First-principles data

InGaAl2N4 (space group I-4) | r2SCAN+D3(BJ)-ATM | atomic volume: 11.7 Å3/atom
calcium manganese oxide (space group I4/mcm) | PBE | enthalpy of formation: -2.30 eV atom⁻¹; vs expt.: CaMnO3 (Pnma): formation enthalpy -1238 kJ/mol (powder)
Nb2MoReSeS7, freestanding sheet | r²SCAN | density of states N(E) averaged over approximately EF ± 0.2 eV: 0.264 states/eV per atom
tin monocarbide (space group P63mc), input structure: variant 2 in space group P63mc | r²SCAN | atomic volume: 16.1 Å3/atom
ordered PbZr0.5Hf0.5O3 (space group Pmm2), +1% biaxial strain parallel to (001) | r²SCAN | maximum first-shell bond length around zirconium: 2.208 Å | out-of-plane strain ε⊥ for the (001) orientation: -0.892 %
ordered Sn0.5Ge0.5O2 (space group P-421m) | r²SCAN | atomic volume: 10.7 Å3/atom
lead(II) titanate (space group R3m) | GW (G0W0@PBE) | calculated Eg: 3.94 eV
HfNbN2 (space group C2/m) | PBE | unit cell dimension a: 12.24 Å | b lattice parameter: 3.066 Å | unit-cell parameter c: 5.321 Å | volumetric mass density: 11.05 g/cm3 | mean nearest-neighbour distance: 2.231 Å | β (conventional cell): 115.7 deg
In7Bi (space group P-6m2) | TPSS | density of states N(E) averaged over approximately EF ± 0.2 eV: 0.525 states/eV per atom
wurtzite gallium monoarsenide (space group P63mc) | PBE | softest optical mode frequency at q = 0 (negative if unstable): 55.72 1/cm
HfTiC (space group R3m) | PBEsol | unit cell dimension a: 3.170 Å | unit-cell parameter c: 14.90 Å | volumetric mass density: 9.155 g/cm3 | mean nearest-neighbour distance: 2.159 Å | min. C–1NN distance: 2.109 Å | maximum first-shell bond length around carbon: 2.261 Å
SbTaSe4 (space group P-6m2) | PBE+D3(BJ) | atomic volume: 23.3 Å3/atom
AgLiO (space group P4/mmm), at a pressure of 2.5 GPa | r²SCAN (remark: doubtful; without LO-TO splitting) | highest Γ-point phonon frequency: 588 1/cm
Mg2ZrSiO6 (space group Pmm2) | PW91 (remark: doubtful) | directionally averaged hole effective mass (harmonic mean): 1.605 mₑ
Ca2RuNbO6 (space group I4/m) | SCAN (remark: doubtful: it includes the strain energy of another functional's geometry) | enthalpy of formation: -2.72 eV atom⁻¹
NbTiSi4 (space group Amm2) | PBEsol | enthalpy of formation: -0.59 eV atom⁻¹
Tm3Gd2Rh4Pd2 (space group Pbam) | PBE+U | enthalpy of formation: -0.79 eV atom⁻¹
InAlMgO4 (space group R3m) | PBEsol | static dielectric constant κ: 8.9
Na4SSe (space group P4/mmm) | PET-MAD-S 1.6 (machine-learned potential) | softest optical mode frequency at q = 0 (negative if unstable): 118.7 1/cm
Pt3PdGeSi3 (space group Pm), +2% strain along the [100] axis, no transverse cell relaxation | LDA | density of states N(E) averaged over approximately EF ± 0.2 eV: 0.240 states/eV per atom | ΔE vs. the undeformed cell: 4.493 meV per atom | σ (uniaxial, tension positive): 5.070 GPa
rutile tin(IV) oxide | r²SCAN | directionally averaged hole effective mass (harmonic mean): 1.426 mₑ
Ba3Pb2SnO9 (space group Cmmm), at 10 GPa | r²SCAN | atomic volume: 14.3 Å3/atom
InGa5NAs5 (space group P3m1) | r²SCAN | density of states N(E) averaged over approximately EF ± 0.4 eV: 0.068 states/eV per atom
HfTiB2 (space group Pmc21) | revPBE | atomic volume: 12.1 Å3/atom